First-principles data

Calculations on orthorhombic rubidium hydroxide in Cmcm with PET-OMat-S+D3(BJ) (machine-learned potential) yield a lowest optical phonon at the zone centre (negative if imaginary) of -230.7 cm⁻¹.

Calculations on trigonal Cu₂InAlS₄ in P3̄m1 with PBE yield a lowest optical phonon at the zone centre (negative if imaginary) of 19.56 cm⁻¹.

With MACE-MPA-0 (machine-learned potential), we obtain for PbHgSeTe in P3m1 a lowest optical phonon at the zone centre (negative if imaginary) of 18.04 cm⁻¹.

With PET-OMAD-S (machine-learned potential), we obtain for hexagonal Mg₂Pd₃O₈ in P6₃mc a lowest optical phonon at the zone centre (negative if imaginary) of 76.07 cm⁻¹.

Calculations on monoclinic CdHgZnTe₃ in Cm with MACE-MPA-0+D3(BJ) (machine-learned potential) yield a lowest optical phonon at the zone centre (negative if imaginary) of 27.21 cm⁻¹.

Calculations on tetragonal HfZr₂TiO₈ in I4̄2m (-2% biaxial strain in the (110) plane) with MACE-MPA-0 (machine-learned potential) yield a lowest optical phonon at the zone centre (negative if imaginary) of 59.63 cm⁻¹.

Calculations on MgCu2-type BaPd₂ with r2SCAN yield a lowest optical phonon at the zone centre (negative if imaginary) of 82.56 cm⁻¹.

Calculations on orthorhombic AgCu₂Sn in Pmm2 with PET-OMat-S (machine-learned potential) yield a lowest optical phonon at the zone centre (negative if imaginary) of 44.03 cm⁻¹.

Calculations on an isolated sheet of gallium(II) selenide with MACE-MPA-0+D3(BJ) (machine-learned potential) yield a lowest optical phonon at the zone centre (negative if imaginary) of 57.71 cm⁻¹.

Calculations on tetragonal KYPb₂O₆ in I4̄2m with MACE-MPA-0+D3(BJ) (machine-learned potential) yield a lowest optical phonon at the zone centre (negative if imaginary) of -198.2 cm⁻¹.

Calculations on spinel magnesium orthogermanate (+2% biaxial strain in the (110) plane, other dimensions held) with PBEsol yield a lowest optical phonon at the zone centre (negative if imaginary) of 189.8 cm⁻¹, a mean electronic relative permittivity of 3.441 and a long-wavelength refractive index (mean over directions) of 1.855. Experimentally, unstrained Mg2GeO4 (Fd-3m) has a refractive index of 1.769 (powder, at 589 nm, grain immersion in white light).

With r2SCAN, we obtain for marcasite-type FeP2 in Pnnm a lowest optical phonon at the zone centre (negative if imaginary) of 223.4 cm⁻¹.